DFT-r2SCAN gives Ag<sub>2</sub>ScYS<sub>4</sub> in Cmm2, orthorhombic a volume per atom of 20.6 A^3/atom.
DFT-PBEsol predicts that Sn2Ge2SSe3 in R3m (-1.5% uniaxial strain along [11-20]) (remark: doubtful: it relaxed to a cell whose proportions differ from the given one's by over 8%; without LO-TO splitting) has a highest Γ-point phonon frequency of 220 cm-1.
DFT-HSE06 predicts that InRhZrMg in F-43m, cubic has a calculated VBM–CBM gap of 0.00 eV.
DFT-HSE06 gives ordered Sr<sub>0.5</sub>Ca<sub>0.5</sub>Sb<sub>2</sub> in P-1, triclinic (+0.5% (001) biaxial strain) a strain-induced change in total energy of 0.364 meV atom⁻¹ and an average of the two in-plane principal stresses (tension taken as positive) of 0.383 GPa.
rVV10 gives PtSn<sub>2</sub>Zr<sub>2</sub>S<sub>10</sub> in P-3m1, trigonal an E<sub>form</sub> of -0.97 eV per atom.
DFT-HSE06 predicts that Fe<sub>3</sub>Ge in Pm-3m, cubic (-1% uniaxial strain parallel to [111]) has a total magnetic moment per atom of 2.13 Bohr magnetons per atom. In the lab, unstrained Fe3Ge (Pm-3m) shows a net moment of 1.65 μB/atom (by magnetisation measurements).
DFT-r2SCAN gives Al<sub>6</sub>N<sub>2</sub>P<sub>2</sub>SbAs in P1, triclinic a density of 3.468 g/cm^3, a mean nearest-neighbor separation of 2.098 Å, an a-axis lattice constant of 6.348 Å, a unit-cell parameter b of 6.351 Å, a c-axis lattice parameter of 6.458 Å and a mean Sb–neighbor distance (4 nearest neighbors) of 2.575 Å.
DFT-r2SCAN gives 4H-SiC (15 GPa) a volume per atom of 9.7 A^3/atom. In experiments on SiC (R3m) at ambient pressure, the volume is 10.34 Å³/atom (diffraction).